Simulation summary

As measured, TaS2 (Fmm2) has a volume of 35.06 Å³/atom (diffraction). Within r²SCAN+D3(BJ), 3R-TaS<sub>2</sub> is found to have a mean atomic volume of 19 Å³/atom.

Within DFT-r2SCAN, AlAg<sub>8</sub> (No. 139) is found to have a mean atomic volume of 17 Å³/atom.

When Zr2N2S (P-3m1) is measured, the volume is 14.43 Å³/atom (diffraction). Zr<sub>2</sub>N<sub>2</sub>S (No. 164) was studied in PET-OMat-S (machine-learned potential), where its mean atomic volume equals 15 Å³/atom.

Within DFT-r2SCAN, ordered Mg<sub>0.6</sub>Hg<sub>0.4</sub>S<sub>0.2</sub>Te<sub>0.8</sub> (No. 8) is found to have a mean atomic volume of 32 Å³/atom.